DFT results

Crystal; Symmetry; System; Theory; Remark; Result; experiment
Al2Se3; Cc, monoclinic; -; HSE06; -; formation energy -0.99 eV per atom; formation enthalpy -569 kJ/mol (298 K, thermochemical tables)
Ba3TiO5; P4/mmm; -; r2SCAN; -; bulk modulus 104 GPa; -
ScNi3 (221) surface; Cmcm, orthorhombic; -; r2SCAN; -; surface energy 2.16 J/m²; -
PbHg10RuSe4S8 (10-1) surface; P1, triclinic; -; r2SCAN+rVV10; -; surface energy 0.37 J/m²; -
Tl2WO4; P-1; (001) surface; r2SCAN+rVV10; -; surface energy 0.30 J/m²; -
NbNi8; I4/mmm, tetragonal; -; PBEsol; -; "shear modulus 93 GPa; Young's modulus 246 GPa"; -
Sr16CuCo7Mo8O48; P-1, triclinic; -; r2SCAN+U; -; formation energy -2.48 eV per atom; -
TbGeSe3; P21/c, monoclinic; -; r2SCAN+D4; -; "density 6.25 g/cm³; energy above competing phases 38 meV/atom"; -
ZrCuSiAs-type LaZnAsO (101) surface; P4/nmm, tetragonal; -; r2SCAN; -; surface energy 0.85 J/m²; -
Zr3Bi2P2; R-3m; -; r2SCAN+D4; -; formation energy -1.00 eV per atom; -
Cs2TeSe4; C2/m, monoclinic; -; r2SCAN+rVV10; -; magnetic moment 0.00 μB per atom; -
Ni7Cu4Si; Pmmm; -; r2SCAN; the magnetic order is undecided; magnetic moment 0.16 μB per atom; -
CsInBr3 (010) surface; P21/c, monoclinic; against: TiO2; band alignment (HSE06, as a correction to r2SCAN+rVV10); about 0.8 eV less on a face of like energy; "barrier for holes from rutile TiO2 by HSE06 -2.75 eV; limiting barrier from rutile TiO2 by HSE06 -2.75 eV"; -
ZnInAlSnN4; Pc, monoclinic; -; a fit to the RPA's screening (on r2SCAN's bands); -; inverse range of the screening 1.36 Å⁻¹; -
PtSn4Te2; P-3m1, trigonal; -; r2SCAN; -; magnetic moment 0.00 μB per atom; -
YRhSn; P-62m, hexagonal; -; r2SCAN; -; bulk modulus 116 GPa; -
Ca3NTe; Pm-3m, cubic; -; r2SCAN; -; bulk modulus 55 GPa; -
graphane (CH); P-3m1, trigonal; -; r2SCAN+D4; -; magnetic moment 0.00 μB per atom; -
Ba3MgSi2O8 (0001) surface; P-3m1, trigonal; -; r2SCAN; may be polar; surface energy 1.89 J/m²; -
Gd3Al5O12 garnet; -; -; r2SCAN; -; "shear modulus 109 GPa; Young's modulus 273 GPa"; -
Zn4In3GaAs4Te4; P1, triclinic; -; r2SCAN+rVV10; -; bulk modulus 56 GPa; -
LiYGaPN4; I-4; -; HSE06; -; computed band gap 4.39 eV; -
Na7Ir8O24; R3; -; r2SCAN; -; volume 12.9 Å³ per atom; -
Sc4Zr3O12; P-1, triclinic; -; r2SCAN; -; computed band gap 4.63 eV; -
Cu(NH3)2Br; C2/c; -; r2SCAN+rVV10; -; "shear modulus 6 GPa; Young's modulus 15 GPa"; -
Zn3Si7P6; I-43m; -; r2SCAN; -; volume 20.5 Å³ per atom; -
Hg3Sb4Te4F28; P-1, triclinic; -; an optimally tuned hybrid (PBE-based); -; "tuned share of exact exchange at short range 31.0 %; spread of the Wannier function that it's tuned on 4.02 Å²"; -
Cs2BeSiH6; P3m1; -; G0W0@r2SCAN (with r2SCAN's spin-orbit coupling added); -; "computed least direct gap by G0W0 with spin-orbit coupling 5.58 eV; computed excess of the least direct gap over the band gap by G0W0 with spin-orbit coupling 0.00 eV"; -
La3Ni; Pnma, orthorhombic; -; r2SCAN; -; "shear modulus 12 GPa; Young's modulus 31 GPa"; -
HgSn6As18; R-3m, rhombohedral; -; r2SCAN+rVV10; -; "density 5.91 g/cm³; energy above competing phases 46 meV/atom; cohesive energy 3.08 eV/atom; states at Fermi level 0.24 per eV per atom"; -
Na2Si2O5; P2/c, monoclinic; -; r2SCAN+rVV10; -; bulk modulus 52 GPa; -
La4CuAu2As8; P2, monoclinic; -; r2SCAN; -; volume 23.5 Å³ per atom; -